Formula & Space group & Case & Method & Remark & Result & expt. \\
\hline
α′-NaV₂O₅ & - & external pressure of 12 GPa & PET-OMat-S (machine-learned potential) & - & volume 10.4 Å^3/atom & NaV2O5 (Pmmn) at ambient pressure: volume = 12.12 Å³/atom (diffraction) \\
Ge1 O8 Sn2 Ti1 & Cmm2, no. 35 & lattice parameters set to HfSn₂GeO₈ values & LDA+U & - & calculated electronic band gap 1.47 eV & - \\
Ge1 Ir1 Pt1 Si1 & Pm, no. 6 & - & PBEsol & - & mean distance between the iridium site and the 10 closest atoms 2.656 Å & - \\
CuMo3 & R-3m & - & SevenNet-0 (machine-learned potential) & without LO-TO splitting & highest Γ-point phonon frequency 258 1/cm & - \\